Simulation summary

Compound	Space group	System	Method	Remark	Result	observed
zinc-blende GaAs	F-43m	-	PBE+D3(BJ)	-	atomic volume 23.1 A^3/atom	volume = 22.59 Å³/atom (diffraction)
LaCuSi	P6$_{3}$/mmc, no. 194	zinc on the silicon site (Zn$_\text{Si}$), 1 of 8 replaced	DFT (PBEsol)	-	a-axis lattice constant 4.190 angstrom; length of lattice vector c 8.224 angstrom; mean dopant–neighbour distance over the 3 closest atoms 2.522 angstrom; volume change per atom 0.581 %	-
LiAl3	-	(100) film, about 10 Å thick	DFT-LDA	-	vacuum work function 3.89 eV	-
CSi$_{3}$	Fmm2, no. 42	neutral vacant silicon site (Va$_\text{Si}$) (next to 1 C), C-rich limit, 32-atom supercell	DFT (PBE)	-	E$_{form}$ 1.46 eV	-
hexagonal graphite (C)	-	substitutional silicon (Si$_\text{C}$) (site 1 of 2), 1 of 36 replaced	rVV10	-	ΔE$_{sub}$ 4.10 eV	-
CaMg$_{3}$F$_{8}$	Pm$\bar{3}$m, no. 221	-	r2SCAN meta-GGA	-	theoretical density 3.404 g/cm³; mean nearest-neighbor separation 2.173 angstrom; a-axis lattice constant 5.056 angstrom; mean interatomic distance between calcium and its 8 nearest neighbouring atoms 2.267 angstrom; mean interatomic distance between magnesium and its 8 nearest neighbouring atoms 2.165 angstrom	-
zinc-blende GaN	F-43m	-	DFT (PBEsol)	-	G$_{H}$ 106.4 GPa; modulus of elasticity (Hill average) 268.6 GPa; elastic stiffness constant C$_{11}$ 270.3 GPa; elastic stiffness constant C$_{12}$ 147.1 GPa; elastic stiffness constant C$_{44}$ 153.3 GPa; ν$_{H}$ 0.262	C11 = 285 GPa (4.7 K, picosecond acoustics); GaN (F-43m): Young's modulus = 293 GPa (film, Berkovich nanoindentation), C12 = 149 GPa (film, 515 nm, 295 K, surface Brillouin scattering), C44 = 157.7 GPa (film, 515 nm, 295 K, surface Brillouin scattering); GaN (P63mc): Poisson's ratio = 0.255 (isotropic average of measured elastic constants); GaN (wurtzite, P63mc): shear modulus = 121 GPa (single crystal, indentation)
LaYNb$_{2}$O$_{8}$	C2, no. 5	-	DFT (PBEsol)	-	atomic volume 12.8 A^3/atom	-
cotunnite-type BaH$_{2}$(100) surface	-	9.9 Å thick layer	DFT (PBEsol)	-	valence band maximum below the vacuum level 4.56 eV	-
MnP-type IrSi	Pnma, no. 62	-	MACE-MPA-0 (machine-learned potential)	-	E$_{f}$ -0.71 eV/atom	formation enthalpy = -128 kJ/mol (298 K)
PbCdSSe(11$\bar{2}$0) surface	R3m, no. 160	4.1 Å thick layer	HSE06@PBE	-	CBM depth below vacuum 3.01 eV	-
TiSSe	P-3m1	sheet, 3 layers	PBE+D3(BJ)	-	mean nearest-neighbor separation 2.469 angstrom; thickness between the outermost atoms 15.32 angstrom; average layer spacing d$_{avg}$ 6.098 angstrom	-
Ti$_{2}$CTe$_{2}$	I4/mmm, no. 139	free-standing 2D crystal, 2-layer	r2SCAN+rVV10	-	cleaving energy 0.37 J m-2	-
Ge$_{2}$BiSb$_{3}$Te$_{8}$	Cm, no. 8	free-standing 2D crystal, layer count 1	r2SCAN+rVV10	doubtful	CBM depth below vacuum 4.12 eV	-
HfNbS4	P-3m1	neutral Hf vacancy, 24-atom cell	PBE+D3(BJ)	-	N(E) within ~0.4 eV of E$_{F}$ 0.646 states/eV per atom	-
Cd$_{2}$SSe(11$\bar{2}$0) surface	P3m1, no. 156	6.3 Å thick layer	DFT (PBEsol)	-	valence band maximum below the vacuum level 5.95 eV	-
B2 CoAl	-	-	PET-OMat-S (machine-learned potential)	-	E$_{f}$ -0.61 eV/atom	formation enthalpy = -26.4 kcal/mol (CsCl type)
NaCrSe$_{2}$(11$\bar{2}$0) surface	R$\bar{3}$m, no. 166	7.6 Å thick layer	DFT (PBE)	-	magnetization M 0.75 μB per atom	-
β-WSi$_{2}$	-	manganese on the tungsten site (Mn$_\text{W}$), 1 of 9 replaced	optB88-vdW	doubtful: it includes the strain energy of another functional's geometry	ΔE$_{sub}$ 0.27 eV	-
InGaO$_{3}$(0001) surface	R$\bar{3}$, no. 148	14.1 Å thick layer	PBE+D3	-	CBM depth below vacuum 4.47 eV	-
Ge$_{3}$C	P3m1, no. 156	-	PET-MAD-S 1.6 (machine-learned potential)	-	elastic stiffness constant C$_{44}$ 52.24 GPa	-
Mn3Ir	P63/mmc	(0001) surface, 5.9 Å film	PET-MAD-S 1.6 (machine-learned potential)	-	γ$_{surf}$ 2.96 J m-2	-
HfZr$_{2}$TiS$_{6}$O$_{2}$	C2, no. 5	-	r2SCAN meta-GGA	-	hole eff. mass (directional harmonic avg.) 0.753 mₑ	-
BaCaW$_{2}$O$_{8}$	I$\bar{4}$, no. 82	-	DFT-LDA	doubtful: it includes the strain energy of another functional's geometry	E$_{f}$ -2.95 eV/atom	-
Li2TaNbO6	R3	neutral Nb vacancy, 40-atom cell	DFT (PBE)	-	net magnetic moment of the simulation cell (spin only) 5 μ_B; max. atomic spin moment m$_{s}$ 0.780 μ_B	-
Pb$_{4}$Se$_{3}$Te(100) surface	C2/m, no. 12	14.3 Å thick layer	DFT (PBEsol)	doubtful: the cells may differ in a second way, such as a distortion that only some of them made, so their differences needn't come from the stated change	valence band maximum below the vacuum level 5.31 eV	-
VNbSe$_{2}$S$_{2}$	P3m1, no. 156	arsenic on the selenium site (As$_\text{Se}$) (next to 3 Nb), 1 of 8 replaced	rev-vdW-DF2	-	a-axis lattice constant 3.341 angstrom; length of lattice vector c 11.91 angstrom; mean dopant–neighbour distance over the 3 closest atoms 2.624 angstrom; volume change per atom -0.925 %	-
tetragonal MgF$_{2}$(001) surface	-	13.7 Å thick layer	DFT (PBEsol)	-	CBM depth below vacuum 1.72 eV	-
TaNbP2	Imm2	Hf substituting for Nb, under -2% of biaxial strain in the (001) plane ({001} on the underlying tetragonal axes), 20% Hf	DFT (PBE)	-	a-axis lattice constant 3.265 angstrom; b-axis lattice constant 3.280 angstrom; length of lattice vector c 11.79 angstrom; mean dopant–neighbour distance over the 6 closest atoms 2.563 angstrom; volume change per atom 1.007 %	-
Fe$_{2}$O$_{3}$	R$\bar{3}$c, no. 167	-	DFT (PBE)	-	N(E) within ~0.2 eV of E$_{F}$ 0.790 states/eV per atom; spin polarization around the Fermi energy -96.96 %; max. atomic spin moment m$_{s}$ 0.966 μ_B	Fe2O3 (α, corundum, R-3c): ordered moment = 5 μB (for Fe)
Zr$_{3}$HfCr$_{2}$N$_{6}$	P$\bar{6}$2m, no. 189	-	DFT (PBE)	-	N(E) within ~0.4 eV of E$_{F}$ 0.571 states/eV per atom; spin polarization around the Fermi energy 27.17 %; max. atomic spin moment m$_{s}$ 1.160 μ_B	-
GeSn$_{3}$Si$_{2}$N$_{8}$	C2, no. 5	neutral antisite silicon on the tin sublattice (Si$_\text{Sn}$) (site 2 of 2), supercell size: 28 atoms	DFT (PBEsol)	-	average outward breathing displacement of the defect's nearest neighbours -0.256 angstrom; maximum host-atom displacement Δr$_{max}$ 0.344 angstrom	-